DFT results

compound; space group; case; method; remark; top zone-centre optical mode [cm-1]; measured
CoPd2PtNi4; No. 123; -; GGA-PBEsol; without LO-TO splitting; 263; -
Cs2RbIrO6; No. 225; -; DFT-LDA; without LO-TO splitting; 818; -
C10H2Cl2O2S2; No. 14; at 8 GPa; PET-OMat-S+D3(BJ) (machine-learned potential); without LO-TO splitting; 3259; -
CuGe4; No. 152; -; SevenNet-0 (machine-learned potential); without LO-TO splitting; 197; -
Sr2MgCd3; No. 8; -; GGA-PBEsol; without LO-TO splitting; 208; -
TaRuCoNi; No. 47; -; SOGGA; without LO-TO splitting; 266; -
C12H4F4Br2O2; No. 2; -; PET-MAD-S 1.6+D3(BJ) (machine-learned potential); without LO-TO splitting; 3211; -
Sn6Ge5Si5; No. 156; -; PET-OMat-S+D3(BJ) (machine-learned potential); without LO-TO splitting; 426; -
HgGaAlSe3Te; P1; -; SevenNet-l3i5 (machine-learned potential); without LO-TO splitting; 345; -
LiLa2AgO2S2; No. 115; -; SevenNet-l3i5 (machine-learned potential); without LO-TO splitting; 465; -
BaBiAlS4; No. 12; -; PET-OMAD-S (machine-learned potential); without LO-TO splitting; 510; -
Fe3Pd2Pt4Ni3; No. 10; -; EAM (force field); without LO-TO splitting; 252; -
VHfS4; No. 82; -; PET-OMat-S (machine-learned potential); without LO-TO splitting; 397; -
Fe2Co3PdNi2; No. 65; -; DFT-LDA; without LO-TO splitting; 295; -
LaMgPS; No. 166; -; r²SCAN; without LO-TO splitting; 338; -
Ga2PAs; No. 8; +1% biaxial strain in the (010) plane; GGA-PBEsol; without LO-TO splitting; 354; -
double perovskite Ba2MnWO6; -; -; MACE-MPA-0 (machine-learned potential); "not the ground state; without LO-TO splitting"; 772; highest zone-centre phonon = 810 cm⁻¹ (powder, Raman)
USn; No. 141; -; MACE-MPA-0 (machine-learned potential); without LO-TO splitting; 147; -
SrAg2Al2; No. 129; -; HSEsol; without LO-TO splitting; 252; -
Ta2Nb7; No. 12; -; PET-OMAD-S (machine-learned potential); without LO-TO splitting; 184; -
CuAlF4; No. 215; at 6 GPa; GGA-PBEsol; without LO-TO splitting; 804; -
PdAu3Ga6; No. 156; -; MACE-MPA-0 (machine-learned potential); without LO-TO splitting; 171; -
CrCo2; No. 62; -; GGA-PBEsol; without LO-TO splitting; 336; -
Sc2PdGa2; P4/mbm; -; SevenNet-l3i5 (machine-learned potential); without LO-TO splitting; 266; -